Simulation summary

In the lab, AlCuO2 (R-3m) shows a volume of 10.04 Å³/atom (diffraction). We ran r²SCAN+U on delafossite AlCuO2 [R-3m, rhombohedral] and found that its volume per atom is 9.9 A^3/atom.
We ran r²SCAN on tetragonal As2MgMn2O2Sr2 [I4/mmm, tetragonal] and found that its volume per atom is 17.7 A^3/atom.
When hexagonal GaMo2N [P6_3/mmc, hexagonal] is calculated with r²SCAN, the volume per atom is 12.7 A^3/atom.
We ran r²SCAN on tetragonal B2CoNb2 [P4/mbm, tetragonal] and found that its volume per atom is 11.3 A^3/atom.
When monoclinic FHfN [P2_1/c, monoclinic] is calculated with r²SCAN, the volume per atom is 12.3 A^3/atom.
When orthorhombic CaO3Pb is calculated with r²SCAN, the volume per atom is 13.7 A^3/atom.
Experimentally, ZrC (Fm-3m) has a volume of 12.98 Å³/atom (298 K, diffraction). We ran r²SCAN on rock-salt ZrC [Fm-3m] and found that its volume per atom is 13.1 A^3/atom.
When hexagonal BeN4Si2Sr [P-62c, hexagonal] is calculated with r²SCAN, the volume per atom is 12.0 A^3/atom.
We ran r²SCAN on Mo7C3 [P63] and found that its volume per atom is 12.8 A^3/atom.
We ran r²SCAN on V3Re4Co [Im-3m] and found that its volume per atom is 13.6 A^3/atom.
We ran r²SCAN on hexagonal C2GeTa3 [P6_3/mmc, hexagonal] and found that its volume per atom is 13.1 A^3/atom.
As measured, FeLiO6Si2 (C2/c) has a volume of 10.39 Å³/atom (diffraction). When tetragonal FeLiO6Si2 [P4_3, tetragonal] is calculated with r²SCAN+U, the volume per atom is 13.7 A^3/atom.